First-principles data

* ordered AgI0.75Br0.25 (Pm-3m): SevenNet-0 (machine-learned potential) formation energy from the elements -0.33 eV/atom
* SnSSe (Cm), ultrathin sheet, layer count 2: HSE06@PBE calculated bandgap energy 1.48 eV; vs experimental value: SnSSe (alloy, P-3m1): band gap 1.59 eV (nanostructure, diffuse reflectance)
* Pt3Pa (P63/mmc), (0001)-oriented surface, 5.0 Å thin film: DFT-LDA density of states within about 0.2 eV of the Fermi energy 0.530 states/eV per atom
* NbO2 (P63/mmc), ultrathin sheet, layer count 3: PBE+D3(BJ) cleaving energy 0.48 J/m²